DFT results

Calculations on GeO2 (I41/amd) with HSE06 yield a net moment of 0.0 μB per atom.

In experiments on SeO2 (P42/mbc), the volume is 14.65 Å³/atom (173 K, diffraction). Calculations on SeO2 (P212121) with r²SCAN+D4 yield a volume of 15 Å³ per atom.

Calculations on RuO2 (I4/m) with r²SCAN yield a shear modulus of 38 GPa and a Young's modulus of 103 GPa.

Measurements on CsF (Fm-3m) find a volume of 27.11 Å³/atom (diffraction). With r²SCAN+rVV10, we obtain for NaCl-type CsF a volume of 26 Å³ per atom.

Calculations on SiTeS (P-1) with r²SCAN+D4 yield a density of 3.50 g/cm³ and an energy above competing phases of 28 meV/atom.

Calculations on Ca3Zn4 (001) (Immm) with r²SCAN (remark: on (001), next to Ca and Zn) yield a barrier to splitting adsorbed N2 in r2SCAN of 1.21 eV, a barrier to splitting gaseous N2 in r2SCAN of 0.72 eV, an energy of N2's fragments side by side in r2SCAN of -0.75 eV and a transition-state energy for splitting N2 in r2SCAN of 0.72 eV.

With r²SCAN+rVV10, we obtain for Zn3BeTe4 (I-42m) a density of 5.59 g/cm³, an energy above competing phases of 6 meV/atom and a cohesive energy of 2.88 eV/atom.

Calculations on Hf2Nb3CuSi3 (Pnma) with r²SCAN yield a bulk modulus of 177 GPa.